zeta phase FeZn13: theory against experiment

### Density
| source | value | notes |
|---|---|---|
| r2SCAN | 7.62 g/cm³ | calculated |
| PBE | 7.345 g/cm³ | calculated |
| PBEsol | 7.825 g/cm³ | calculated |
| experiment | 7.18 g/cm³ | monoclinic |

### Volume
| source | value | notes |
|---|---|---|
| MACE-MPA-0 (machine-learned potential) | 14.52 Å³/atom | calculated |
| HSEsol | 13.88 Å³/atom | calculated |
| SevenNet-l3i5 (machine-learned potential) | 14.71 Å³/atom | calculated |
| PBE | 14.63 Å³/atom | calculated |
| CHGNet 0.3.0 (machine-learned potential) | 14.63 Å³/atom | calculated |
| PBEsol | 13.73 Å³/atom | calculated |
| r2SCAN | 13.94 Å³/atom | calculated |
| PET-OMat-S (machine-learned potential) | 14.71 Å³/atom | calculated |
| LDA | 12.8 Å³/atom | calculated |
| AM05 | 13.25 Å³/atom | calculated |
| PW91 | 13.92 Å³/atom | calculated |
| PET-OMAD-S (machine-learned potential) | 13.74 Å³/atom | calculated |
| HSE06 | 14.49 Å³/atom | calculated |
| experiment | 14.66 Å³/atom | 293 K, diffraction |